[HSE] Li2C2O4 [P21/c, No. 14]: magnetization M = 0.0 Bohr magnetons per atom
[GGA-PBE] SnB2O3F2 [P31m, No. 157]: theoretical band gap = 4.5 eV [experiment: band gap 5.1 eV (powder, UV-vis reflectance)]
[r²SCAN] PdMnBaAs2 [P4/nmm, No. 129]: atomic volume = 23 Å³/atom
[r²SCAN] CoMnSb [P4/nmm, No. 129]: mass per unit volume = 7.79 g/cm3, energy relative to competing phases = 17 meV per atom, cohesion energy = 3.67 eV/atom, density of states at the Fermi energy = 0.35 per eV per atom